First-principles data

Calculations on orthorhombic SnGeSi₂O₈ (space group #71) (+3% shear strain between [001] and [100]) with GGA-PBEsol yield a mean distance to the nearest neighbour of 1.819 Å, a shortest distance from Si to its first shell of neighbours of 1.785 Å and a longest distance from Si to its first shell of neighbours of 1.893 Å.
Calculations on Co8GeSi3 (space group Pm) with GGA-PBEsol yield a density of states within about 0.4 eV of the Fermi level of 0.994 states/eV per atom, a spin polarisation near the Fermi level of -5.95 % and a largest spin moment on one atom of 0.329 μB.
Experimentally, Ca2InSbO6 (P21/c) has a band gap of 4.5 eV (powder, diffuse reflectance). Calculations on tetragonal Ca₂InSbO₆ (space group #123) with HSE06 yield a calculated band gap of 1.7 eV.
With PET-OMat-S (machine-learned potential), we obtain for cubic rubidium aluminate (space group #227) (on the lattice of CsAlO2) a longitudinal speed of sound in a polycrystal of 6.166 km/s, a transverse speed of sound in a polycrystal of 3.428 km/s and an elastic Debye temperature of 439.7 K.
With GGA-PBEsol, we obtain for orthorhombic Mn₅FeGe₂ (space group #38) a longest distance from Mn to its first shell of neighbours of 2.647 Å.
Calculations on orthorhombic TaVO₅ (space group #63) (at 4 GPa) with r²SCAN yield a longest distance from O to its first shell of neighbours of 1.956 Å and a change in volume of -5.353 %.
Calculations on monoclinic ordered Si₀.₅Ge₂.₅N₄ (space group #6) (+3% biaxial strain in the (001) plane) with r²SCAN yield a longest distance from Si to its first shell of neighbours of 1.820 Å and a strain normal to the (001) plane of -2.367 %.
Experimentally, unstrained NaBr (Fm-3m) has an electronic permittivity of 2.62 (square of refractive index, labelled sodium D line) and a refractive index of 1.64 (single crystal, at 589.3 nm). Calculations on rocksalt sodium bromide (space group #225) (+1.2% biaxial strain in the (001) plane) with GGA-PBE yield a lowest optical phonon at the zone centre (negative if imaginary) of 113.9 cm⁻¹, a mean electronic relative permittivity of 2.814, a long-wavelength refractive index (mean over directions) of 1.678 and a birefringence (extraordinary less ordinary index) of -0.003.